Simulation summary

Task: estimate the DFT-PBE result for orthorhombic ordered Mg0.5Zn0.5S0.5Se0.5 in Pmm2, orthorhombic ([001] axis strained uniaxially by +1%).
Answer: volume 23.4 Å³/atom

Task: estimate the DFT-PBE result for trigonal ordered Hg0.375Zn0.625Se in P3m1, trigonal (at the lattice parameters of Hg3Zn5S8).
Answer: mean distance to the nearest neighbour 2.404 Å and mean distance from the Se site to its 4 nearest neighbours 2.454 Å

Q: What does PET-MAD-S 1.6 (machine-learned potential) give for rhombohedral ordered Mg0.5Cd0.5PbO3 in R3, rhombohedral?
A: The volume is 13.1 Å³/atom.

Task: estimate the DFT-PBEsol result for orthorhombic ordered Ta0.5Nb0.5As0.5P0.5 in Imm2, orthorhombic (-2.4% equibiaxial strain in (010)).
Answer: lattice constant a 3.266 Å, lattice constant b 3.484 Å, lattice constant c 11.16 Å, density 9.927 g/cm³, mean distance to the nearest neighbour 2.515 Å and shortest distance from P to its first shell of neighbours 2.477 Å

Task: estimate the DFT-PBE result for trigonal Al5InN6 in P31m, trigonal (+3% biaxial strain parallel to (0001), zero out-of-plane strain).
Answer: calculated band gap 2.44 eV

Task: estimate the PBE0+D3(BJ) result for monoclinic Y3In2Al2GaN8 in Cm, monoclinic.
Answer: calculated smallest direct gap 3.213 eV

Experimentally, TiS2 (P-3m1) has a volume of 19.14 Å³/atom (diffraction).
Q: What does GFN1-xTB (tight binding) give for TiS2 in P-3m1 (remark: doubtful: it relaxed to a cell whose proportions differ from the given one's by over 8%)?
A: The volume is 17.3 Å³/atom.

As measured, Si0.5Ge0.5 (alloy, amorphous) has an optical gap of 1.43 eV (film, hydrogenated a-Si,Ge:H, about 50 at.% Ge, magnetron sputtered, Tauc plot).
Q: What does DFT (LDA) give for monoclinic ordered Si0.5Ge0.5 in Cm, monoclinic ([010] axis strained uniaxially by +0.8%)?
A: The calculated band gap is 0.48 eV.

Task: estimate the DFT-PBEsol result for BaVS3 in P63/mmc (+1.5% shear strain between [0001] and [1-100]).
Answer: density of states within about 0.2 eV of the Fermi level 0.721 states/eV per atom, spin polarisation near the Fermi level 81.46 %, largest spin moment on one atom 0.719 μB, energy relative to the unstrained cell 0.015 meV/atom and shear stress 0.012 GPa

Experiment gives Ni0.5Pt0.5 (alloy, Fm-3m) an ordered moment of 0.28 μB (for Ni, magnetic diffuse neutron scattering).
Q: What does DFT (LDA) give for rhombohedral NiPt in R-3m, rhombohedral?
A: The density of states within about 0.2 eV of the Fermi level is 1.593 states/eV per atom, the mean Fermi velocity is 3.240 10⁵ m/s, the spin polarisation near the Fermi level is -58.40 % and the largest spin moment on one atom is 0.739 μB.

Q: What does PBE+D2 give for ScIn3N4 in Pm-3m (-4.5% biaxial strain in the (001) plane, other dimensions held)?
A: The calculated smallest direct gap is 1.676 eV.

In experiments on CdS (F-43m), the highest zone-centre phonon is 246 cm⁻¹ (film, 4.1 nm, 100 K, in situ resonant Raman).
Q: What does DFT (r2SCAN) give for B1 CdS (+1.5% equibiaxial strain in (001)) (remark: without LO-TO splitting)?
A: The highest zone-center phonon is 167 cm-1.

Task: estimate the PET-OMat-S (machine-learned potential) result for orthorhombic CoWP in Pnma, orthorhombic (-1.2% equibiaxial strain in (001)).
Answer: volume 12.1 Å³/atom

Q: What does hybrid DFT (HSE06) give for monoclinic ordered PbS0.5Se0.25Te0.25 in P2/m, monoclinic (-1% equibiaxial strain in (001))?
A: The calculated band gap is 0.43 eV.

Q: What does DFT-PBEsol give for tetragonal ordered PbCl0.4Br1.6 in P4/n, tetragonal?
A: The volume is 29.4 Å³/atom.

Q: What does DFT-PBEsol give for cubic Mn3InC in Pm-3m, cubic (ferromagnetic order)?
A: The volume is 11.5 Å³/atom.